According to r²SCAN, the Cu2SiS3 (100) surface [#36] (16.2 Å thick film) has a surface energy of 0.3 J/m^2.
At the PBEsol level, S at the Se position (SSe) (next to 3 Ca and 3 La) in Ca2LaSe3 [#164] (on 1 of 12 sublattice sites) shows a density of states within about 0.4 eV of the Fermi energy of 0.286 states/eV per atom.
According to PBEsol, the neutral I vacancy (VI) in MgHgI2 [#194] (32-atom host supercell) (remark: doubtful: the moment doesn't fit the electron count, so bands are partly filled on this k-mesh) has a total spin magnetic moment of the cell of 0.778 μB and a largest on-site spin moment of 0.061 μB.
At the GAM level, the RuCo6 (10-11) surface [#148] (12.4 Å thick film) shows a density of states within about 0.2 eV of the Fermi energy of 1.149 states/eV per atom, a DOS spin polarization near EF of -72.98 % and a largest on-site spin moment of 2.026 μB.
According to HSE06@PBE, the cubic BAs (110) surface [#216] (6.8 Å thick film) has a calculated electronic band gap of 1.3 eV. In the lab, BAs (cubic, F-43m) shows a band gap of 2.1 eV (single crystal, (110) face, approximate, interior of cleaved surface, p-type, possible tip-induced band bending, scanning tunnelling spectroscopy).
At the PBEsol level, the (10-10) surface of SrZn2 [P63/mmc] (10.0 Å film) shows a density of states within about 0.2 eV of the Fermi energy of 0.653 states/eV per atom.
According to MEAM (force field), Pd3Ni7 [C2/m] has a volume per atom of 12 A^3/atom.
According to PBEsol, the Hf2Fe3Sn (10-10) surface [#194] (8.8 Å thick film) has a surface energy of 2.7 J/m^2.
According to HSE06, ReW2Ni12 [#87] has a formation energy per atom of 0.1 eV atom⁻¹.
According to rSCAN, β-MoSi2 has a volume per atom of 13 A^3/atom. In the lab, MoSi2 (I4/mmm) shows a volume of 13.42 Å³/atom (diffraction).
At the HSE06 level, Nb2Ni [#129] shows a volume per atom of 15 A^3/atom.
According to PET-OMat-S (machine-learned potential), CuMnGaSeS2 [P1] (remark: not the ground state) has an incompressibility of 65 GPa.